| Formula | Symmetry | Case | experimental value | Functional | Remark | Result |
|---|---|---|---|---|---|---|
| LaScSi | I4/mmm, tetragonal | - | - | r2SCAN | - | net magnetic moment μ 0.34 Bohr magnetons per atom |
| CuFe2S6 | P21212 | (001) surface, no spin | - | r²SCAN+rVV10 | - | WF 5.28 eV |
| marcasite-type CuSe2 | - | - | volume 19.43 Å³/atom (diffraction) | PBE | - | volume per atom 20.0 Å³/atom |
| LuSeI | Pmmn, orthorhombic | - | - | vdW-DF3-opt2 | - | energy of exfoliation 13.9 meV/Å^2 |
| WS2:Nb (17% WSe2, [Nb] = 10^20.7 cm⁻³, growth temperature 1000 °C, anion share 0.9) | - | - | - | VASP (PBEsol with hybrid band edges) | - | common logarithm of the number of holes per cubic centimeter 20.70; supersaturation (μ − μ_sat) 0.128 eV |
| Ca2Ni2Al | C2/c, monoclinic | - | - | r2SCAN | - | volume per atom 19.5 Å³/atom |
| LiBa2P | P63/mmc, hexagonal | - | - | r2SCAN | - | net magnetic moment μ 0.07 Bohr magnetons per atom |
| La2O2BrCl | P4mm | - | - | r²SCAN, with faces that a learned potential relaxed and DFT didn't | - | 5 nm particle formation energy from slabs optimized with a machine learning potential rather than DFT -3.282 eV atom⁻¹ |
| ZrAsP | P4/nmm | - | - | LDA | - | volume per atom 17.4 Å³/atom |
| Na3Sm2Er3Cl18 | Pm, monoclinic | element: Na, temperature: 600, vacancies: 2 | - | PET-OMat corrected by r²SCAN+rVV10, by classical dynamics | an upper limit | log10 Na self-diffusivity (or upper limit) in MD simulations with a DFT-corrected force field at T = 600 K and 2% Na-site vacancy concentration -5.10 cm²/s; log σ_ion (or upper bound) for Na at T = 600 K and 2% Na-site vacancy concentration -0.93 log₁₀ of S/cm |
| ZnP2H4 | I-42d, tetragonal | - | - | r2SCAN | - | volume per atom 16.4 Å³/atom |
| LiNbO3-type ZnSnO3 | R3c, rhombohedral | - | - | r²SCAN+rVV10 | - | volume per atom 11.2 Å³/atom |
| Sn-doped Al14Ga34N48 under +2% strain | - | - | - | HSE (32% exact exchange) | - | energy above the strain-free binary end members 11 meV per cation |
| Hf4HgC3Bi2 | P-3m1, trigonal | - | - | r²SCAN+rVV10 | - | E_form -0.79 eV atom⁻¹ |
| Na2HfS3 | C2/m, monoclinic | - | - | r2SCAN | - | net magnetic moment μ 0.00 Bohr magnetons per atom |
| SmHo2Ni2 | C2/m, monoclinic | - | - | r2SCAN | 4f moments left out | net magnetic moment μ 0.06 Bohr magnetons per atom |
| CuCr2O7 | C2/c, monoclinic | - | - | r²SCAN+U | the magnetic order is undecided | largest atom-resolved magnetic moment 0.66 μB; saturation magnetisation μ_0M_s 0.00 T; energy gain of the FM state over the most stable alternative spin configuration 0.0 meV per magnetic atom |
| Gd2Sb | I4/mmm, tetragonal | - | - | r²SCAN+rVV10 | - | largest atom-resolved magnetic moment 7.62 μB; saturation magnetisation μ_0M_s 2.17 T; magnitude of the spin polarization at the Fermi level 9 %; energy gain of the FM state over the most stable alternative spin configuration 65 meV per magnetic atom |
| Li6O2Te | Fd-3m, cubic | - | - | r2SCAN | - | net magnetic moment μ 0.00 Bohr magnetons per atom |
| TaOCl2 | C2/m | - | TaOCl2 (phase not stated): formation enthalpy -188 kcal/mol | HSE06+D3 | - | E_form -1.98 eV atom⁻¹ |
| sulvanite-type Cu3TaTe4 | - | - | - | HSE06 | - | calculated electronic band gap 1.79 eV |
| Zn3SbI3 | R3m | - | - | r²SCAN+D4 | - | ρ_calc 5.05 g/cm^3; decomposition energy ΔE_d (compound minus competing phases) 101 meV/atom |
| BaSi2 | P6/mmm, hexagonal | (10-11) slab | - | r²SCAN+rVV10 | - | WF 3.14 eV |
| Ba2CuSi | R3m, rhombohedral | - | - | r2SCAN | - | net magnetic moment μ 0.00 Bohr magnetons per atom |
| CeRhSb | P63/mmc | (10-12) surface | - | r²SCAN+rVV10 | - | surface energy per unit area 0.97 J/m² |
| CsAuGa2Al4 | P4/mmm, tetragonal | (001) slab, another cut of the same face | - | r²SCAN+rVV10 | - | surface energy per unit area 0.70 J/m² |
| SrZn2O3 | Immm | - | - | r2SCAN | - | net magnetic moment μ 0.00 Bohr magnetons per atom |
| Y4ON3 | Pm-3m, cubic | (100) slab | - | r²SCAN+rVV10 | - | surface energy per unit area 1.38 J/m² |
| Ti4Sn2C3 | P-3m1, trigonal | - | - | r2SCAN | - | net magnetic moment μ 0.00 Bohr magnetons per atom |
| Ba5Pd3Sn2 | Cmcm, orthorhombic | - | - | r²SCAN+rVV10 | - | ρ_calc 6.01 g/cm^3; decomposition energy ΔE_d (compound minus competing phases) 128 meV/atom; atomisation energy per atom 3.75 eV atom⁻¹; electronic DOS g(E_F) 0.73 per eV per atom |
| Si: silicon with 1 H added and 2 Si removed, in charge state −1, structure 99f872 | - | - | - | Our DFT code (PBEsol) | - | energy difference ΔE with respect to the starting configuration -0.97 eV |
| InPS4 | I-4, tetragonal | - | density 3.177 g/cm³ (tetragonal, calculated from X-ray cell) | r²SCAN+rVV10 | - | ρ_calc 3.16 g/cm^3; decomposition energy ΔE_d (compound minus competing phases) 1 meV/atom; atomisation energy per atom 3.57 eV atom⁻¹ |